Calculations on SrPb3Po4 (space group Pm-3m, cubic) with HSE06 yield a computed min. direct gap of 0.817 eV, a G_VRH of 21.26 GPa, a Hill Young's modulus E_H of 53.85 GPa, an elastic stiffness constant C11 of 98.52 GPa, an elastic stiffness constant C12 of 8.42 GPa and an elastic stiffness constant C44 of 12.17 GPa.
Calculations on Ta2V2CrRh (space group Pm, monoclinic) with PBEsol yield a mean atomic volume of 14.3 Å3/atom.
With MACE-MPA-0 (machine-learned potential), we obtain for VF3 (vanadium(III) fluoride) (space group Pm-3m, cubic) a G_VRH of 51.82 GPa, a Hill Young's modulus E_H of 135.9 GPa, an elastic stiffness constant C11 of 265.7 GPa, an elastic stiffness constant C12 of 47.37 GPa, an elastic stiffness constant C44 of 29.85 GPa and an isotropic Poisson ratio (VRH) of 0.311.
With HSE06+D3(BJ), we obtain for C2Cl4N3P (space group Cmcm, orthorhombic) (at 2 GPa) a mean atomic volume of 17.3 Å3/atom.
Calculations on Zr3GeO8 (space group I-42m, tetragonal) (-1.6% uniaxial strain along [001]) with PET-OMAD-S (machine-learned potential) yield an energy relative to the unstrained structure of 2.531 meV atom⁻¹ and a σ_uniaxial (tensile > 0) of -4.739 GPa.
With PBEsol, we obtain for TiFe3In2 (space group P4/mmm, tetragonal) (remark: doubtful) a net spin moment of 0.67 μB per atom.
Calculations on CrMoCN (space group P3m1, trigonal) (+2% biaxial strain in the (0001) plane, other dimensions held) with r2SCAN+rVV10 yield a DOS within ~0.2 eV of E_F of 0.532 states/eV per atom, a mean magnitude of the group velocity on the Fermi surface of 3.848 10⁵ m/s, an energy relative to the unstrained structure of 17.55 meV atom⁻¹ and an avg. in-plane stress (+ = tension) of 14.80 GPa.
Calculations on Sr2HgGe (space group Pm-3m, cubic) with revTPSS yield a RI at 193 nm of 0.872.
Calculations on VHg5Ag2 (space group I4/mmm, tetragonal) with HSE06 yield a net spin moment of 0.43 μB per atom.
Calculations on MnPtRuSn (space group F-43m) (at 4 GPa) with r2SCAN yield a net spin moment of 1.26 μB per atom.
Calculations on C3H5N9 (space group P-1) (at 1.5 GPa) with rVV10 yield an electron effective mass m* of 2.00 m₀.
With PBEsol, we obtain for FeAu (space group R-3m, rhombohedral) (spins ferromagnetic) a net spin moment of 1.43 μB per atom.
Calculations on Ag (silver) (+1.5% biaxial strain in the (111) plane) with MACE-MPA-0 (machine-learned potential) yield a mean atomic volume of 18.3 Å3/atom. In experiments on unstrained Ag (Fm-3m), the volume is 16.87 Å³/atom (diffraction).
Calculations on Cu3AuPd6 (space group C2) with SevenNet-l3i5 (machine-learned potential) yield a formation enthalpy of -0.09 eV per atom.
With optB86b-vdW+SOC, we obtain for WCrPt2 (space group Cmmm, orthorhombic) (remark: not the ground state) a net spin moment of 0.45 μB per atom.
With HSE06+BSE, we obtain for tetragonal bismuth oxybromide (space group P4/nmm, tetragonal) a real part of the complex refractive index at 589 nm with excitonic effects of 2.669. Measurements on BiOBr (layered BiOBr, P4/nmm) find a refractive index of 2.2 (nanostructure, at 1550 nm, in the basal plane, spectral ellipsometry).
Calculations on CoPtSe4 (space group C2/m, monoclinic) with PBEsol+DMFT yield a maximum dynamically screened moment of a d shell in the paramagnetic state of 0.099 μ_B, a max. instantaneous d moment of 1.350 μ_B and a quasiparticle mass enhancement of 1.113.
Calculations on CoGe2 (cobalt digermanide) (space group I4/mmm, tetragonal) with r2SCAN yield a computed band gap E_g of 0.00 eV. Experimentally, CoGe2 (phase not stated) has a band gap of 0 eV (metallic, no gap).
Calculations on Ti2SiGe (space group Pmc21, orthorhombic) with PBEsol yield a formation enthalpy of -0.75 eV per atom.
Calculations on corundum-type Ti2O3 (space group R-3c) (+3% uniaxial strain along [1-100]) with r2SCAN yield an average transverse strain of -0.970 %.
Calculations on LaIrIn2 (space group Cmcm, orthorhombic) with HISS yield a DOS within ~0.2 eV of E_F of 0.487 states/eV per atom.
With PBEsol, we obtain for AlCo2Cu5 (space group C2/m, monoclinic) a formation enthalpy of 0.02 eV per atom.
With PBEsol, we obtain for RbNaCuP (space group P21/m, monoclinic) a formation enthalpy of -0.30 eV per atom.
Calculations on rocksalt mercuric oxide (space group Fm-3m, cubic) (started as I4/mmm) with PBEsol yield a mean atomic volume of 14.2 Å3/atom. Experimentally, HgO (Imm2) has a volume of 16.13 Å³/atom (diffraction).
Calculations on NaInTiF6 (space group P312) with PBEsol yield a G_VRH of 8.18 GPa, a Hill Young's modulus E_H of 22.16 GPa, an elastic stiffness constant C11 of 45.40 GPa, an elastic stiffness constant C12 of 30.81 GPa and an elastic stiffness constant C13 of 17.72 GPa.
With DD-RSH-CAM, we obtain for In2Ga3P5 (space group Imm2, orthorhombic) (-1.6% biaxial strain in the (100) plane) a computed min. direct gap of 2.038 eV. In experiments on Ga0.6In0.4P (alloy, F-43m), the optical gap is 1.85 eV (continuous film 3-3.5 nm thick on GaP(111), ion-implanted and annealed, light absorption edge extrapolation).
With revTPSS, we obtain for pseudobrookite Ga2TiO5 a median ħω of optical transitions of 7.035 eV.
Calculations on Li4YSc3Te8 (space group C2/m, monoclinic) with PBEsol yield a lowest ω_opt(Γ) (< 0 if imaginary) of 48.28 cm⁻¹.
Calculations on Al5InSb2As4 (space group P3m1, trigonal) with r2SCAN yield a direction-averaged hole mass m_h (harmonic mean) of 0.225 m₀ and a median ħω of optical transitions of 4.334 eV.
Calculations on ZrTaW (space group Imma, orthorhombic) with optB86b-vdW yield a formation enthalpy of -0.07 eV per atom.
With HSE06+D3(BJ), we obtain for C9H7As3 (space group P-1, triclinic) a computed min. direct gap of 1.221 eV.
Calculations on La8Pd2Se2S3O (space group C2/m, monoclinic) (at 1.5 GPa) with r2SCAN yield a distance from Se to its farthest first-shell neighbor of 3.159 Å and a volumetric change of -1.928 %.